Computed values

zinc blende Al₀.₆₇Sc₀.₃₃N doped with 12.5% In on the cation sites, zero stress, one Al₂₆Sc₁₆In₆N₄₈ special quasirandom structure (SQS); DFT-PBEsol (remark: not checked against measurements); lattice constant a 4.604 Å
Hf-doped wurtzite Al₀.₇₅Sc₀.₂₅N with Hf on 6.25% of cation sites and charge-compensating vacancies on 2.08% of cation sites, (0001) growth plane, -2% biaxial strain, disorder represented by a single quasi-random Al₃₂Sc₁₂Hf₃N₄₈ supercell; DFT (r2SCAN) (remark: not checked against measurements); lattice constant a 3.211 Å; lattice constant c 5.051 Å
cubic rocksalt (B1) AlN with 16.7% chromium substitution on the cation sublattice, zero stress, one Al₄₀Cr₈N₄₈ special quasirandom structure (SQS); DFT (LDA) (remark: not checked against measurements; an electronic state is unsure); lattice constant a 4.025 Å
polar orthorhombic (Pca21) Hf0.5Zr0.5O2 with C on 3.12% of the cation sites, stress-free, one quasi-random Zr16Hf15CO64 cell; DFT (LDA) (remark: not checked against measurements); lattice constant a 5.196 Å; lattice constant b 5.002 Å; lattice constant c 5.018 Å
zinc blende ZnO with uncompensated vacancies on 2.08% of the O sites, fully relaxed Zn₄₈O₄₇ supercell; DFT (LDA) (remark: not checked against measurements); lattice constant a 4.475 Å
polar Pca2₁ phase of Hf₀.₅Zr₀.₅O₂ with 6.25 cat.% Ge, (111) growth plane, 0% biaxial strain, disorder represented by a single quasi-random Hf₁₅Zr₁₅Ge₂O₆₄ supercell; DFT-PBEsol (remark: not checked against measurements); lattice constant a 5.274 Å; lattice constant b 5.006 Å; lattice constant c 5.038 Å
layered hexagonal (held flat) GaN with Nd on 33.3% of the cation sites, stress-free, one quasi-random Ga32Nd16N48 cell; DFT (r2SCAN) (remark: not checked against measurements); lattice constant a 3.565 Å; lattice constant c 5.233 Å
wz-AlN containing Mg and Zr at overall cation-site fractions of 12.5% and 12.5%, with the dopants arranged in unbroken columns along [0001], fully relaxed Al₃₆Mg₆Zr₆N₄₈ supercell; r2SCAN+rVV10 (remark: not checked against measurements); lattice constant a 3.210 Å; lattice constant c 5.003 Å
InPd₂Y₂ (P4/mbm); DFT (r2SCAN); lattice constant a 7.714 Å; lattice constant c 3.696 Å
HfO₂ (Pca2₁), (011) film, biaxial in-plane strain of -3%; DFT-PBEsol (remark: not checked against measurements); lattice constant a 5.071 Å; lattice constant b 5.031 Å; lattice constant c 5.032 Å
polar Pca2₁ phase of ZrO₂ with 6.25 cat.% Ti, (111) growth plane, 0% biaxial strain, disorder represented by a single quasi-random Zr₃₀Ti₂O₆₄ supercell; DFT-PBEsol (remark: not checked against measurements); lattice constant a 5.251 Å; lattice constant b 5.027 Å; lattice constant c 5.052 Å
zinc blende GaN co-doped with 12.5% Ca and 12.5% Zr on the cation sites, zero stress, one Ga₃₆Ca₆Zr₆N₄₈ special quasirandom structure (SQS); DFT-PBEsol (remark: not checked against measurements); lattice constant a 4.645 Å
Yb-doped wurtzite GaN with Yb on 4.17% of cation sites, zero stress, one Ga₄₆Yb₂N₄₈ special quasirandom structure (SQS); DFT (r2SCAN) (remark: not checked against measurements); lattice constant a 3.206 Å; lattice constant c 5.206 Å
wurtzite GaN with Y on 16.7% of the cation sites, (0001) film at -3% biaxial strain, one quasi-random Ga40Y8N48 cell; DFT (r2SCAN) (remark: not checked against measurements); lattice constant a 3.193 Å; lattice constant c 5.382 Å
TiO₂ in its anatase form, (100) film at -1% biaxial strain, space group Imma, the ideal anatase cell's axes; DFT (LDA) (remark: not checked against measurements); lattice constant a 3.773 Å; lattice constant b 3.705 Å; lattice constant c 9.367 Å; volume per formula unit 32.73 Å³
rutile TiO₂ with 1 Ti replaced by Gd and 1 by Ta in a supercell of 8 formula units, most stable ordering identified (P1), optimized at zero stress, undistorted rutile axes labeled so that a ≤ b; r2SCAN+rVV10 (remark: not checked against measurements); lattice constant a 4.697 Å; lattice constant b 4.700 Å; lattice constant c 3.045 Å; volume per formula unit 33.60 Å³; largest deviation of a cell angle from 90° 2.0 degrees
ZnCu₂Zr (Fm3̄m); DFT (r2SCAN); lattice constant a 6.161 Å; vs experimental value: a = 6.18 Å (diffraction)
Sc/Ta co-substituted Pca2₁ Hf₀.₅Zr₀.₅O₂ (Sc on 12.5% of cation sites, Ta on 12.5% of cation sites), zero stress, one Hf₁₂Zr₁₂Sc₄Ta₄O₆₄ special quasirandom structure (SQS); r2SCAN+rVV10 (remark: not checked against measurements); lattice constant a 5.229 Å; lattice constant b 5.010 Å; lattice constant c 5.041 Å
Mg-doped wurtzite BeO with Mg on 4.17% of cation sites, zero stress, one Be₄₆Mg₂O₄₈ special quasirandom structure (SQS); DFT-PBEsol (remark: not checked against measurements); lattice constant a 2.718 Å; lattice constant c 4.400 Å
wurtzite AlN co-doped with Zn (8.33% of cation sites) and Hf (8.33% of cation sites), (0001) growth plane, -2% biaxial strain, disorder represented by a single quasi-random Al₄₀Zn₄Hf₄N₄₈ supercell; r2SCAN+rVV10 (remark: not checked against measurements); lattice constant a 3.098 Å; lattice constant c 5.077 Å
shandite-type Sn₂Ni₃S₂ (R3̄m); DFT (r2SCAN); lattice constant a (hexagonal axes) 5.503 Å; lattice constant c (hexagonal axes) 13.049 Å
layered hexagonal (held flat) Al0.75Sc0.25N with Ga on 16.7% of the cation sites, clamped to the wurtzite phase's (0001) plane at -1% biaxial strain, one quasi-random Al28Sc12Ga8N48 cell; r2SCAN+rVV10 (remark: not checked against measurements); lattice constant a 3.195 Å; lattice constant c 4.621 Å
a (110) superlattice of perovskite SrTiO3 and BaZrO3, 3 and 1 cation planes in turn, stress-free, space group Pmc21, pseudocubic axes a ≤ b; r2SCAN+rVV10 (remark: not checked against measurements); lattice constant a 3.961 Å; lattice constant b 3.961 Å; lattice constant c 4.039 Å; volume per formula unit 63.37 Å³; mean bond angle at the anions that join octahedra 171.1 degrees; largest deviation of a cell angle from 90° 0.1 degrees
rutile TiO2 with 1 Al for Ti and 1 Cl for O in 16 formula units, lowest arrangement found, stress-free, space group Cm, the ideal rutile cell's axes a ≤ b; DFT (LDA) (remark: not checked against measurements; the rutile cell can't hold a distortion that may lower it); lattice constant a 4.580 Å; lattice constant b 4.580 Å; lattice constant c 2.925 Å; volume per formula unit 30.67 Å³; largest deviation of a cell angle from 90° 1.5 degrees
layered hexagonal (held flat) AlN with La on 8.33% of the cation sites, clamped to the wurtzite phase's (0001) plane at +1% biaxial strain, one quasi-random Al44La4N48 cell; DFT (r2SCAN) (remark: not checked against measurements); lattice constant a 3.216 Å; lattice constant c 4.676 Å
rock salt AlN with Sc on 45.8% of the cation sites, stress-free, one quasi-random Al26Sc22N48 cell; DFT (r2SCAN); lattice constant a 4.279 Å
Y-doped wurtzite Al₀.₈₃Sc₀.₁₇N with Y on 16.7% of cation sites, zero stress, one Al₃₂Sc₈Y₈N₄₈ special quasirandom structure (SQS); hybrid DFT (HSE06) (remark: not checked against measurements); lattice constant a 3.309 Å; lattice constant c 5.073 Å
(111)-oriented SrTiO₃/LaScO₃ perovskite superlattice, 3/1 cation-plane stacking, zero stress, P1 symmetry, pseudocubic a ≤ b ≤ c; DFT (LDA) (remark: not checked against measurements); lattice constant a 3.880 Å; lattice constant b 3.894 Å; lattice constant c 3.896 Å; volume per formula unit 58.87 Å³; mean bond angle at the anions that join octahedra 162.4 degrees; largest deviation of a cell angle from 90° 0.3 degrees
Zr-doped rocksalt Al₀.₇₅Sc₀.₂₅N with Zr on 18.8% of cation sites and charge-compensating cation vacancies on 6.25%, zero stress, one Al₂₄Sc₁₂Zr₉N₄₈ special quasirandom structure (SQS); DFT-PBEsol (remark: not checked against measurements); lattice constant a 4.301 Å
layered hexagonal (held flat) ZnO with Na on 25% of the cation sites and Ga on 25% of the cation sites, stress-free, one quasi-random Zn24Na12Ga12O48 cell; DFT (LDA) (remark: not checked against measurements); lattice constant a 3.481 Å; lattice constant c 4.313 Å
Zn-V co-doped h-BN-like AlN (4.17% Zn, 2.08% V of cation sites), constrained to be planar, zero stress, one Al₄₅Zn₂VN₄₈ special quasirandom structure (SQS); DFT (r2SCAN) (remark: not checked against measurements); lattice constant a 3.297 Å; lattice constant c 4.173 Å
vacancy-compensated, anion-doped Pca2₁ HfO₂ with N on 3.12% of anion sites and 1.56% of O sites empty, epitaxial (111) film, in-plane biaxial strain of +2%, Hf₃₂O₆₁N₂ supercell; DFT (LDA) (remark: not checked against measurements); lattice constant a 5.233 Å; lattice constant b 5.021 Å; lattice constant c 5.043 Å